How well do first-principles methods describe Ca5MnPb3 (P63/mcm)?

Band gap
- calculated, r2SCAN: 0.00 eV
- experiment: 0 eV (metallic, no gap)